Calculations on an O atom (bonded to 1 H at 0.98 Å and 2 Al at 1.80 to 1.81 Å; bonded to the added H; 0.5 Å into the amorphous SiO2 from the interface) at interstitial H (charge +1; 1.5 Å into the amorphous SiO2 from the interface) in a stack of amorphous Al2O3/amorphous SiO2 heterostructure with PBEsol ΔSCF on HSE06 geometries (remark: atoms' shifts narrowly missed their lab check; one small model of the interface; includes a wider rearrangement of the stack) yield an EB(O 1s, with defect) − EB(O 1s, same atom without defect) of 1.74 eV, an initial-state component of the O 1s CLS vs. the same atom in the defect-free cell of 1.22 eV and a final-state term of ΔEB(O 1s) relative to the same atom in the defect-free model of 0.52 eV.
With rev-vdW-DF2, we obtain for the band of the O-H stretch of OH bonded to three Zn (3 modes per cell) at the reacting site before the step O-H* + MoO2Cl2 → O-MoO2Cl* + HCl on hydroxylated wurtzite ZnO(0001), with 5.6 bridging OH per nm² (1.1 nm² cell) (remark: the slab has an unscreened polarization field) an average length of the stretching bonds of 0.972 Å.
Calculations on the gas-phase ion-pair formation e⁻ + Si(OH)2(OEt) → Si(OH)2⁺ + OEt⁻ + e⁻ with PBE0-D3(BJ)//ωB97X-D3(BJ) (remark: not checked against measurements) yield a thermochemical onset at 0 K of 10.27 eV.
With r²SCAN+rVV10, we obtain for the reaction O-Hf(NMe2)3* + H2O → O-Hf(NMe2)2(OH)* + HNMe2 (co-reactant's ligand exchange; following O-H* + Hf(NMe2)4 → O-Hf(NMe2)3* + HNMe2; the grafted Hf is bonded to one O and one OH of the surface) on a-InGaZnO4 with 6.9 OH/nm² (1.16 nm² cell) (remark: not checked against measurements; one patch of a glass that a learned potential made; other bonds change too) a ΔE_rxn from the separated reactants to the separated products of -0.93 eV, a reaction energy from separated reactants to adsorbed products, before desorption of -1.84 eV and an E_des (product) of 0.90 eV.
With r²SCAN on HSE06 geometries, we obtain for an interstitial Tc atom (Tc_{i}) in diamond cubic Si (Fd-3m, No. 227) (charge 0, spin 1/2, about D2d symmetry, nucleus: Si with 4 Si at 2.35 to 2.36 Å, 8.17 Å from the atom with the most spin, mean of 8 alike) (remark: sensitive to the k-mesh) a spin density integrated over the atom's Voronoi cell of 0.004 electrons.
Calculations on a single Ru interstitial in borosilicate glass containing four B per 15 Si atoms (charge 0, mean over cells) with r²SCAN (remark: the glass is a bond-switching model) yield a Bader charge of Ru at the start of migration of 0.42 e, a total magnetic moment in the initial state of migration of 2 Bohr magnetons, a NN distance of Ru (initial state, IS, of the migration path) of 2.12 Å and an elastic strain energy of the glass network at the start of migration of 1.31 eV.
With GGA-PBEsol, we obtain for rutile TiO2 with 2 Al_Ti and 1 V_O per 16-f.u. cell (lowest arrangement found, (101) film at 0% biaxial strain, space group Cm, the ideal rutile cell's axes) (remark: the same calculation in r2SCAN+rVV10 missed its lab check; functionals give different space groups; for one orientation of the dopants; the cell is polar, so this may be a frozen ferroelectric's response; r2SCAN+rVV10 missed a lab check of how strain shifts anatase's soft mode; undoped rutile TiO2 comes out much too soft) an a-axis soft-mode frequency of 65 cm⁻¹, a soft phonon frequency for polarization along b of 65 cm⁻¹, a c-axis soft-mode frequency of 65 cm⁻¹, a soft-mode fraction of the ionic dielectric constant along a of 0.25, a soft-mode share of the b-axis lattice permittivity of 0.25 and a Δε_soft/ε_ion along c of 0.43.
Calculations on slip by 1/3[-1-123] on (11-22) in AlN (P63mc) (between atomic planes 1.01 Å apart) with r²SCAN yield a slip vector magnitude of 5.869 Å.
Calculations on the reaction O-H* + MoCp2H2 → O-MoH2(C5H5)* + CpH (MoCp2H2 = bis(cyclopentadienyl)dihydridomolybdenum) on β-Si3N4(0001) surface terminated with 6.0 OH nm⁻² and 6.0 NH nm⁻² (1.50 nm² cell, gas at 10 Pa) with transition-state theory on r²SCAN+rVV10 (remark: this method missed its lab check on sticking probabilities; the slab has a lower form) yield a log10 of the frequency factor for reaction of the adsorbed molecule in s⁻¹ at 250 °C of 12.1 and a log10(k/s⁻¹) from the adsorbed state at 250 °C of -3.2.
Calculations on wurtzite GaN doped with 33.3% Sc on the cation sites ((0001) film at +2% biaxial strain, one quasi-random Ga32Sc16N48 cell, uniform polarization reversal through the layered hexagonal structure) with r²SCAN+rVV10 yield a spontaneous polarization Ps (half the switched charge along c) of 105.3 μC cm⁻², a mean anion displacement between the two polarization states, relative to the cations of 1.049 Å and an effective charge of an anion over its travel of -3.12 e.
Calculations on the water-solvated [Hf(C3H6NO2)(OH)3(H2O)] complex (distorted octahedral, singlet, ligand bound by 1 amine N and 1 carboxyl O; ligand, in any protonation state: L-alaninate) with ωB97M-V/SMD//B3LYP-D4 with no outer waters yield a Hf charge in Knizia's intrinsic atomic orbital scheme of 1.71 e, an intrinsic atomic orbital charge on the L-alaninate ligand of -0.47 e, an average OH ligand charge (IAO) of -0.47 e, an IAO charge on the water ligand of 0.17 e and a maximum hydrogen IAO charge of 0.438 e.
With r²SCAN+rVV10, we obtain for wurtzite Al0.75Sc0.25N with Y on 16.7% of the cation sites ((0001) film at -2% biaxial strain, one quasi-random Al28Sc12Y8N48 cell) a mean Al charge state from Bader partitioning, positive for electron loss of 2.49 e, a mean Y charge state from Bader partitioning, positive for electron loss of 1.95 e, a mean Sc charge state from Bader partitioning, positive for electron loss of 1.87 e and a mean N charge state from Bader partitioning, positive for electron loss of -2.25 e.
With transition-state theory on rev-vdW-DF2//r²SCAN+rVV10, we obtain for MoO2Cl2 adsorbed on a full inhibitor layer of acetylacetone (enol) (bound by Hacac → C5H7O2* + ½ H2; 3.3 per nm²) on clean Mo(110) (1.54 nm² cell, gas at 10 Pa) (remark: not checked against measurements; the adsorbed precursor is ionized, so this holds only at about one per cell; with estimated vibrations) a log₁₀ of the equilibrium fractional surface coverage of the undissociated molecule at 400 °C, reactions excluded of -8.4.
With transition-state theory on r²SCAN+rVV10, we obtain for one H2O molecule in amorphous Si4O5N2 network (at one cell's bottleneck, in a ring of 8 Si, 3 N and 5 O atoms, centred 2.07 Å from the nearest atom of the undisturbed glass, closest contact H to O 1.73 Å) (remark: not checked against measurements; a learned potential made the glass; for the intact gas, which may also react with the glass; a lower path may be missing; uncertain by an order of magnitude or more; a real film may be far more permeable) a base-10 logarithm of the gas permeability of that cell in mol/(m·s·Pa) at 200 °C in the dilute limit of -26.9, a base-10 logarithm of the gas permeability of that cell in mol/(m·s·Pa) at 400 °C in the dilute limit of -23.7 and a base-10 logarithm of the gas permeability of that cell in mol/(m·s·Pa) at 900 °C in the dilute limit of -20.2.
Calculations on an ordered monolayer of the carboxylic acid C9H18O2 (R-COOH → RCOO* + H*, R = octyl, H* on a surface anion) on clean α-Al2O3(0001) surface (3.41 molecules per nm², 2 per cell) with r²SCAN+rVV10 on rev-vdW-DF2 geometries (remark: this kind of calculation missed its lab check; such changes were mostly too negative) yield a vacuum level shift ΔE_vac on coating, excluding band bending of -0.75 eV.
With PBEsol (partly with r²SCAN force constants) + T-matrix and Boltzmann transport, we obtain for a F substitutional on P (F_{P}) in zinc-blende GaP (F-43m, No. 216) (charge +2, F relaxed off the site, no free-carrier scattering, 1e20 defects/cm³) (remark: the same calculation in r2SCAN missed its lab check on dopants that give free carriers; the defect's scattering is probably a little low) a mode-averaged phonon-defect scattering rate at 0.5 THz with only the interatomic force constants (IFCs) perturbed of 0.099 ns⁻¹, a mode-averaged phonon-defect scattering rate at 1 THz with only the interatomic force constants (IFCs) perturbed of 2.2 ns⁻¹, a mode-averaged phonon-defect scattering rate at 1.5 THz with only the interatomic force constants (IFCs) perturbed of 24 ns⁻¹, a mode-averaged phonon-defect scattering rate at 2 THz with only the interatomic force constants (IFCs) perturbed of 110 ns⁻¹ and a mode-averaged phonon-defect scattering rate at 3 THz with only the interatomic force constants (IFCs) perturbed of 71 ns⁻¹.
Calculations on ScZn2 (P63/mmc, No. 194) with r²SCAN yield a lattice parameter along the a axis of 5.219 Å and a c lattice constant of 8.400 Å. In the lab, it shows a = 5.251, c = 8.477 Å (single crystal, single-crystal diffraction).
Calculations on the etch step (*O)2SiF2 + CF4(g) → (*O)SiF3 + *OCF3 (CF4 breaking the Si-O back bond) on α-quartz SiO2(0001) with 9.7 F per nm² (1.44 nm² cell) with HSE06-D3(BJ)//r²SCAN+rVV10 (remark: not checked against measurements) yield a reactant adsorption energy (negative if bound) of -0.12 eV, a product energy relative to the separated reactants of 1.74 eV and a product energy relative to the separated reactants at the best site found of 1.35 eV.
With harmonic transition-state theory on rev-vdW-DF2, we obtain for the H-transfer step from adsorbed CH2C(C)CHO to the Ru(10-15) surface, CH2C(C)CHO* → CH2C(C)CO* + H* (remark: this method missed its lab check on barriers) a log10 k_fwd (s⁻¹) at 200 °C of 8.6, a log10 k_fwd (s⁻¹) at 300 °C of 9.3, a log10 k_fwd (s⁻¹) at 400 °C of 9.9 and a log10 of the site-normalized backward rate constant in s⁻¹ at unit coverages, 300 °C of 7.1.
With binary-encounter-Bethe (BEB) theory on Hartree-Fock orbitals with an ωB97M-V threshold, we obtain for gaseous RuO2H (name: hydridodioxoruthenium) (remark: not checked against measurements; Hartree-Fock's electronic state may differ from DFT's) a 100 eV total electron ionisation (EI) cross-section of 7.01 Å², a 200 eV total electron ionisation (EI) cross-section of 6.09 Å², a 500 eV total electron ionisation (EI) cross-section of 3.86 Å² and a 1000 eV total electron ionisation (EI) cross-section of 2.41 Å².
Calculations on Ti:Hf0.5Zr0.5O2 in the non-polar Pbcn phase, 18.8% Ti on cation sites (stress-free, one quasi-random Hf13Zr13Ti6O64 cell) with r²SCAN+rVV10 (remark: not checked against measurements) yield a short lattice constant of the pseudocubic cell of 4.884 Å, an intermediate pseudo-cubic cell parameter of 5.139 Å and a long-axis lattice parameter of the pseudocubic cell of 5.643 Å.
With ωB97X-V, we obtain for the transition state (TS) for gas-phase formation of W(NHSi(NH2)3)Cl4 and HCl from WCl5 and Si(NH2)4 (doublet path, step 1 of 2; second reactant: a molecular model of an amino group; surface modeled: silicon nitride) (remark: another of the model's groups binds in the highest saddle, which may lie too low) a fragment spin population of reactant 1 of 0.96.
With HSE, we obtain for Ti on As's site in monoclinic As2Se3 (P21/c) (on the 4e site with 3 Se neighbours at a mean 2.42 Å) (remark: this charge state isn't settled) a d_min(Ti–Se), q = +1 of 2.34 Å, a distance of the Ti atom from the lattice site, charge +1 of 0.50 Å, a d_min(Ti–Se), q = 0 of 2.44 Å, a distance of the Ti atom from the lattice site, charge 0 of 0.41 Å, a d_min(Ti–Se), q = -2 of 2.44 Å and a distance of the Ti atom from the lattice site, charge -2 of 0.68 Å.
With r²SCAN, we obtain for P6_3mc GaN with a substitutional Te_N concentration of 6.1×10²⁰ cm⁻³ (1.39% of N sites) (periodic array of neutral dopants, at the undoped r2SCAN lattice, no spin-orbit coupling) (remark: the same calculation in HSE06 missed its lab check) an optical effective mass along the c axis (undoped host, rigid bands, same electron concentration) of 0.343 m0 and a free-carrier optical mass for light polarized perpendicular to c (rigid-band host, equal electron concentration) of 0.386 m0.